DFT results

| crystal | space group | case | lab value | functional | remark | result |
|---|---|---|---|---|---|---|
| α-NbPd3 | - | Ti-for-Pd substitution (TiPd) (site 2 of 2), 1 in 27 | - | vdW-DF3-opt1 | - | density of states within about 0.4 eV of the Fermi energy 0.665 states/eV per atom |
| BaAl2O4 | P21/m, no. 11 | - | BaAl2O4 (P6322): volume 14.82 Å³/atom (diffraction) | r²SCAN | - | atomic volume 12.0 Å³ per atom |
| BaMoSbO6 | P312, no. 149 | (11-20) surface plane, 5.4 Å film | - | PBEsol+DMFT | - | largest long-lived d-shell local moment in the paramagnetic state 0.442 Bohr magnetons; maximum instantaneous local moment of a d shell 1.620 Bohr magnetons; quasiparticle mass enhancement 1/Z 1.953 |
| FePtMn2Ni4 | Amm2, no. 38 | - | - | r²SCAN | - | magnetic moment per atom 1.67 μB per atom |
| V6Cr4MoIn | Immm, no. 71 | - | - | HSE12s | - | density of states within about 0.4 eV of the Fermi energy 0.635 states/eV per atom |
| Cu3Ga3S4O2 | P-1 | - | - | PBEsol | doubtful: the cell and its end members may not have kept one structure | mixing enthalpy with respect to R-3m CuGaO2 and R-3m CuGaS2 65.59 meV/atom |
| Y8GeSe3S3 | R-3m | neutral Se vacancy, 30-atom cell | - | HSE06 | - | density of states within about 0.4 eV of the Fermi energy 0.378 states/eV per atom |
| Y5Sc3As2P6 | R-3m, no. 166 | - | - | PBEsol | - | E_form -1.58 eV atom⁻¹ |
| TiRu2Al | P4/mmm | - | - | r²SCAN | - | atomic volume 13.9 Å³ per atom |
| BaPtGaSnGe | Aem2, no. 39 | - | - | LAK | doubtful: it includes the strain energy of another functional's geometry | E_form -0.62 eV atom⁻¹ |
| CsYMnBr6 | P312, no. 149 | (11-20) surface plane, 14.0 Å film | - | HSE06 | - | ionization energy 7.40 eV |
| Ti4Ta4W3 | C2/m, no. 12 | - | - | r²SCAN+SOC | doubtful: it includes the strain energy of another functional's geometry | E_form -0.01 eV atom⁻¹ |
| HfPdGe | P31m | Ga substituting for Ge (next to 6 Hf and 3 Pd), 1 in 9 | - | HSE06 | - | density of states within about 0.4 eV of the Fermi energy 0.324 states/eV per atom |
| NbMo2Pt | Ama2 | (110) surface, 10.2 Å film | - | r²SCAN | - | specific surface energy 2.69 J m⁻² |
| Cd5S3Se2 | C2, no. 5 | neutral vacancy on the Cd sublattice (VCd) (site 3 of 3), 30-atom cell, from the pure elements | - | WC | doubtful: it includes the strain energy of another functional's geometry | ΔEf 4.02 eV |
| chalcopyrite CuBSe2 | - | - | - | HSE06 | - | atomic volume 17.0 Å³ per atom |